Cd₂SSe in R-3m
functional: LDA
remark: doubtful
density of states within about 0.2 eV of the Fermi level: 0.143 states/eV per atom

K2NaScF6 in P4/mmm, -0.8% biaxial strain in the (110) plane
functional: PET-OMat-S (machine-learned potential)
volume: 16 Å³/atom
lab value: unstrained K2NaScF6 (Fm-3m): volume 15.20 Å³/atom (diffraction)

Ge₂Sn₂S₃Se in Pm
functional: PBEsol
mean distance from the Ge site to its 6 nearest neighbours: 2.740 Å

InGaAlSb₃ in Imm2, biaxially strained by -2% in the (100) plane
functional: PBEsol
volume: 30 Å³/atom

InGaAlP₃ in Cm, +1.5% biaxial (100) strain at constant perpendicular cell length
functional: GFN1-xTB (tight binding)
energy relative to the unstrained cell: 5.180 meV/atom
mean in-plane stress, positive in tension: 2.333 GPa

BaSnTi2O6 in P4mm
functional: PBE
formation energy: -2.6 eV/atom

SnPbSi₆ in R3m
functional: PET-MAD-S 1.6 (machine-learned potential)
remark: without LO-TO splitting
highest zone-center phonon: 456 cm-1

Cd₂HgS₂Se in P3m1
functional: PBEsol
bulk modulus: 58 GPa

YSc3In2N6 in Cm
functional: WC
hole mass (harmonic mean over directions): 0.455 m_e

zirconium mononitride in P6₃/mmc, input structure in space group P63/mmc
functional: PET-OMat-S (machine-learned potential)
formation energy: -1.8 eV/atom
lab value: ZrN (Fm-3m): formation enthalpy -355.28 kJ/mol (298 K)

Ge₂SeTe, ultrathin sheet, +6% equibiaxial in-plane strain
functional: LDA
ionization potential: 5.0 eV

ZrS2 in Pa-3
functional: LDA
volume: 20 Å³/atom

InGaPAs in P3m1, biaxially strained by -2.4% in the (0001) plane
functional: PBEsol
lattice constant a: 3.959 Å
lattice constant c: 6.822 Å
density: 5.208 g/cm³
mean distance to the nearest neighbour: 2.446 Å
shortest distance from As to its first shell of neighbours: 2.441 Å
longest distance from As to its first shell of neighbours: 2.539 Å

PtNiGe2 in Pmn21, -0.5% biaxial strain in the (001) plane
functional: PET-OMat-S (machine-learned potential)
volume: 15 Å³/atom

In₂GaP₃ in I-4m2
functional: rVV10
electron effective mass: 0.06 m_e

TaNbN in P4/nmm, [110] axis strained uniaxially by +1.6%
functional: PBE
density of states within about 0.2 eV of the Fermi level: 0.524 states/eV per atom

Ga₂SeS, ultrathin sheet
functional: PBEsol
formation energy: -0.6 eV/atom

L12 HfRh₃, external pressure of 15 GPa
functional: PBE
calculated band gap: 0.0 eV
lab value: HfRh3 (Cu3Au type, Pm-3m) at ambient pressure: band gap 0 eV (a metal, no gap)

Pd₂GeSi in Pmn2₁, [001] axis strained uniaxially by +0.75%
functional: SevenNet-0 (machine-learned potential)
volume: 16 Å³/atom

BiInSb₄Te₉, ultrathin sheet
functional: HSE06@PBE
calculated smallest direct gap: 1.093 eV

PbBi in C2/m
functional: LDA
density of states within about 0.2 eV of the Fermi level: 0.553 states/eV per atom

W₂Se₃Te in P3m1, +1% biaxial (0001) strain at constant perpendicular cell length
functional: PBE0@PBE
calculated band gap: 1.9 eV

Mo2S2SeTe in P3m1
functional: HSE06@PBE
calculated smallest direct gap: 1.871 eV

Pb₂TiHfO₆ in Pmm2
functional: SevenNet-0 (machine-learned potential)
volume: 14 Å³/atom

MoW3Si8 in C2/m
functional: PBE
volume: 14 Å³/atom

NiPd₂In in F-43m
functional: LAK
density of states within about 0.2 eV of the Fermi level: 0.457 states/eV per atom
mean Fermi velocity: 5.653 10⁵ m/s

calcium orthogermanate in P2₁/c
functional: PBEsol
mean distance from the Ge site to its 4 nearest neighbours: 1.765 Å

Fe₄PtNi₃ in C2/m, biaxially strained by +0.5% in the (001) plane
functional: PBE
magnetic moment: 1.6 μB/atom

low quartz (silicon dioxide)
functional: PBE
energy relative to the P1 structure: -33.41 meV/atom

AuCu₆ in R-3m, [0001] axis strained uniaxially by -0.5%
functional: EAM (force field)
volume: 13 Å³/atom

tantalum monocarbide in Fm-3m, in the unit cell of VC
functional: PBE
density of states within about 0.2 eV of the Fermi level: 0.253 states/eV per atom
mean Fermi velocity: 11.13 10⁵ m/s

SrCo₃Ni₆As₅ in P6₃/mmc
functional: PBE
largest spin moment on one atom: 0.000 μB